How well do first-principles methods describe La3Pt3Bi4 (I-43d)?

Debye temperature. Calculations give 169 K with r2SCAN+rVV10. Experiment gives 175 K (cubic I-43d, calorimetric, specific heat).